Simulation summary

beta-GaSe in P63/mmc was studied in PBE+D3(BJ), where its computed band-gap energy equals 0.8 eV. When it is measured, the band gap is 2.0 eV. A film with its surfaces parallel to the (010) planes of PdAuSn8 (≈12-Å-thick layer with the outermost Sn substituted by Sb, indices in the ordered crystal's lattice basis) was studied in PBE, where its computed band-gap energy equals 0.0 eV. Within PBEsol, a neutral P-on-Ga antisite (site 2 of 3) in Ga3Al2P5 in Cm (30-atom cell) is found to have a computed widest gap in the density of states around E_F of 0.727 eV and a computed E_LUMO − E_HOMO of 0.000 eV. a (110)-oriented ordered Cs0.5K0.5F surface in P4/mmm (thickness t = 5.8 Å) was studied in HSE06@PBE, where its ionization potential equals 6.9 eV. GaN in Cmc21 (under +1.5% of biaxial strain in the (11-20) plane) was studied in PBE, where its unit-cell parameter a equals 3.191 Å, its b-axis lattice constant equals 5.656 Å and its cell length c equals 5.320 Å. A (110) film of ScInN2 (about 9 Å thick ({100} on the underlying cubic axes)) was studied in PBEsol, where its unit-cell parameter a equals 4.552 Å, its b-axis lattice constant equals 4.603 Å, its ⟨d_NN⟩ equals 2.215 Å and its distance between the outermost atomic planes equals 6.947 Å. Within LDA, a neutral aluminum-on-indium antisite defect (Al_In) in ordered In0.5Al0.5N in P3m1 (36-atom supercell, elemental reference states) (remark: doubtful: it includes the strain energy of another functional's geometry) is found to have an E_form of -3.2 eV. The (100) surface of HfO2 in P42/nmc (3.6 Å film) was studied in vdW-DF-cx, where its conduction band minimum below the vacuum level equals 2.1 eV. As measured, HfO2 (phase not stated) has an electron affinity of 2.7 eV. Within r²SCAN, a (10-10)-oriented η-MgZn2 surface (thickness t = 4.5 Å) is found to have a ⟨d_NN⟩ of 2.673 Å, a slab thickness between the outermost nuclei of 3.050 Å and a shortest nearest-neighbor distance of 2.472 Å. Li4Zn4As3P in P-43m was studied in GLLB-SC, where its computed widest gap in the density of states around E_F equals 1.638 eV and its computed E_LUMO − E_HOMO equals 1.638 eV. Mg2AsI in R3m was studied in PBEsol, where its V/N equals 31 Å3/atom. Within r²SCAN, Pt2CuAl6 in I4/mmm is found to have an average DOS within approximately ±0.2 eV of the Fermi level of 0.347 states/eV per atom. Within r²SCAN, Nb2SiN in Amm2 is found to have a computed band-gap energy of 0.0 eV. The (010) surface of Li2MnO2F in Cc (13.1 Å film) was studied in MS2, where its largest atomic spin magnetic moment equals 3.653 μB. A tantalum dopant on a titanium site (Ta_Ti) (site 3 of 3) in HfTi3Si2Ge2 in Pm (dopant: Ta, 8.33%) was studied in PBE (remark: doubtful: the average over energy may be far from the value at the Fermi level itself, and can even change the other way), where its average DOS within approximately ±0.4 eV of the Fermi level equals 0.469 states/eV per atom. Within WC, B1 HfN is found to have a V/N of 11 Å3/atom. As measured, it has a volume of 11.53 Å³/atom (diffraction). a (001)-oriented orthorhombic Mo2C surface (thickness t = 5.2 Å) was studied in revPBE, where its computed band-gap energy equals 0.0 eV. As measured, bulk Mo2C (Pbcn) has a band gap of 0 eV (a metal, no gap). a (11-20)-oriented MgScGaO4 surface in R3m (thickness t = 6.6 Å) was studied in PBEsol, where its ⟨d_NN⟩ equals 1.924 Å, its slab thickness between the outermost nuclei equals 5.294 Å and its shortest nearest-neighbor distance equals 1.851 Å. γ-Y2Si2O7 in P21/c was studied in revTPSS, where its computed direct band gap equals 5.209 eV. A two-dimensional crystal of MoSe2 in P21/m (4 layers thick) was studied in r2SCAN+D3(BJ), where its ⟨d_NN⟩ equals 2.535 Å, its distance between the outermost atomic planes equals 23.13 Å and its avg. interlayer spacing equals 6.473 Å. A neutral aluminum-on-phosphorus antisite defect (Al_P) (next to 1 Al and 3 Ga) in Ga5AlP2As4 in Pm (24-atom supercell, elemental reference states) was studied in r2SCAN+D3(BJ) (remark: doubtful: it includes the strain energy of another functional's geometry), where its E_form equals 3.2 eV. Within LDA, a (10-10)-oriented Cd3Zn3TeS2Se3 surface in P31m (thickness t = 18.9 Å) is found to have a conduction band minimum below the vacuum level of 4.5 eV. Within HSE06@PBE, Hf2ZrSe6 in C2/m is found to have a computed direct band gap of 1.262 eV. a (111)-oriented fcc Ag surface (thickness t = 7.0 Å) was studied in WC, where its average DOS within approximately ±0.2 eV of the Fermi level equals 0.301 states/eV per atom.